UIrGa5 [P4/mmm]; DFT (r2SCAN); volume per atom: 18 Å3/atom [observed: volume 17.96 Å³/atom (diffraction)]